First-principles data

When B2 RhGa in Pm-3m is calculated with revTPSS, the E_f is -0.8 eV atom⁻¹. Measurements on it find a formation enthalpy of -146.4 kJ/mol, or -0.7587 eV/atom (powder, high-temperature direct synthesis calorimetry).
When La3Pd4Zn4 in Immm is calculated with r²SCAN, the E_f is -0.7 eV atom⁻¹.
When TaGaSrBaO₆ in F4̄3m is calculated with r²SCAN, the E_f is -3.0 eV atom⁻¹.
When Bi₂Sr₅O₂ in P4/mmm is calculated with r2SCAN+rVV10, the E_f is -2.0 eV atom⁻¹.
We ran r2SCAN+rVV10 on europium(III) oxyiodide (EuOI) in P4/nmm and found that its E_f is -2.5 eV atom⁻¹.
When zincochromite (zinc chromite) is calculated with r2SCAN+rVV10, the E_f is -2.3 eV atom⁻¹. Experiment gives ZnCr2O4 (Fd-3m) a formation enthalpy of -1539 kJ/mol (third-law analysis of published high-temperature equilibria).
We ran r²SCAN on Y₃GeN in Cmcm and found that its E_f is -1.2 eV atom⁻¹.
When AgGeSiP₃ in Cc is calculated with r²SCAN, the E_f is -0.1 eV atom⁻¹.
We ran r²SCAN on Y3HfRh4 in P4/mmm and found that its E_f is -0.9 eV atom⁻¹.
When HfMg₂O₄ in P4₁22 is calculated with HSE06, the E_f is -3.1 eV atom⁻¹.
When monoclinic ZrO2 in P21/c (no spin) is calculated with r2SCAN0, the E_f is -3.8 eV atom⁻¹. As measured, ZrO2 (monoclinic, P21/c) has a formation enthalpy of -261.5 kcal/mol (298 K).
We ran r2SCAN+rVV10 on Ba₂Sb₃ in P2₁/c and found that its E_f is -1.1 eV atom⁻¹.
When ZnPdSr in Imma (no spin) is calculated with r²SCAN, the E_f is -0.5 eV atom⁻¹.
We ran r²SCAN on HfPd4Au4 in I4/mmm and found that its E_f is -0.5 eV atom⁻¹.
We ran r²SCAN on Zr2TaC3 in I4/mmm and found that its E_f is -0.9 eV atom⁻¹.
We ran HSE06+D3 on CdHg₃S₄ in I4̄2m and found that its E_f is -0.4 eV atom⁻¹.
When CuTiF6 in P-1 is calculated with HSE06, the E_f is -2.9 eV atom⁻¹.
When Sc10Ga3Sb3 in P-62m is calculated with r2SCAN+rVV10, the E_f is -0.8 eV atom⁻¹.
When BeZn₂O₃ in Imm2 is calculated with r²SCAN, the E_f is -2.0 eV atom⁻¹.
We ran r²SCAN on B-type samarium sesquioxide and found that its E_f is -3.7 eV atom⁻¹. In the lab, it shows a formation enthalpy of -433.9 kcal/mol (monoclinic, 298.15 K).
When ZnHf₃O in Cmcm is calculated with r2SCAN+rVV10, the E_f is -1.3 eV atom⁻¹.
We ran r²SCAN on La2Ag2Zn15 in R-3m and found that its E_f is -0.3 eV atom⁻¹.
We ran r2SCAN+rVV10 on PbBr2 in P-3m1 and found that its E_f is -1.0 eV atom⁻¹. Experimentally, PbBr2 (Pnma) has a formation enthalpy of -278 kJ/mol (298 K).
When BaN₃Cl in P2₁/m is calculated with HSE06, the E_f is -0.9 eV atom⁻¹.